With PBE, we obtain for Mg3Sb2 (P-3m1) (remark: doubtful: the gap is so narrow that the bands may be crossed or inverted) a calculated min. direct gap of 0.984 eV.

With PBE+D3(BJ), we obtain for Bi2Sb2S3Te3 (R3m, No. 160) (biaxially strained by +3% in the (001) plane) an ε⊥ (normal to the (001) plane) of -3.425 %.

With HSE06@PBE, we obtain for an isolated sheet of HfSn3S8 (-1% equibiaxial in-plane strain) a calculated min. direct gap of 1.828 eV.

Calculations on HfZrTiSiO8 (P2, No. 3) (biaxially strained by -1% in the (100) plane) with r²SCAN yield a calculated min. direct gap of 3.099 eV.

Calculations on CrMnTe2 (Pmma) (started as Pmc21) with PBE yield an atomic volume of 22.8 Å³/atom.

Calculations on CrIn2TiO6 (P-6m2) with LDA yield a formation energy of -2.29 eV per atom.

With TPSS, we obtain for ZnGeN2 (R-3m, No. 166) an atomic volume of 9.7 Å³/atom. Measurements on ZnGeN2 (Pna21) find a volume of 11.40 Å³/atom (diffraction).

Calculations on Ti3C2Si (P6_3/mmc, No. 194) with PBEsol yield an electronic density of states near the Fermi level (within about 0.4 eV) of 0.305 states/eV per atom.